Calculations on cubic BN with TPSS yield a volume of 6.0 Å³/atom. As measured, it has a volume of 5.91 Å³/atom (diffraction).
Calculations on Zn2STe (R3m) (+3% biaxial strain in the (10-10) plane, other dimensions held) with GLLB-SC yield a calculated smallest direct gap of 0.577 eV.
Calculations on L12 Pd₃Pt with DFT (r2SCAN) yield a lattice constant a of 3.912 Å, a density of 14.26 g/cm³, a mean distance to the nearest neighbour of 2.766 Å and a mean distance from Pd to its 12 nearest neighbours of 2.766 Å.
Calculations on GeS₂ (No. 137) with HSE06+D3(BJ) yield a calculated band gap of 2.37 eV. Experiment gives GeS2 (phase not stated) a band gap of 3.4 eV.
Calculations on In₂Te₅ (No. 87) with RPA@r²SCAN yield a formation energy of -0.28 eV/atom. Measurements on In2Te5 (phase not stated) find a formation enthalpy of -175.3 kJ/mol, or -0.2596 eV/atom (298.15 K).
Calculations on PbGeO₄ (No. 14) with BEEF-vdW yield a volume of 11.3 Å³/atom.
Calculations on GaAgSiSe₄ (No. 82) with r²SCAN+D3(BJ) (remark: doubtful) yield a hole mass (harmonic mean over directions) of 1.374 m_e.
Calculations on stannite InZn₂CuS₄ (uniaxial [110] strain of +2.4%, laterally clamped) with DFT-PBEsol yield an energy relative to the unstrained cell of 4.374 meV/atom and a uniaxial stress, positive in tension of 2.887 GPa.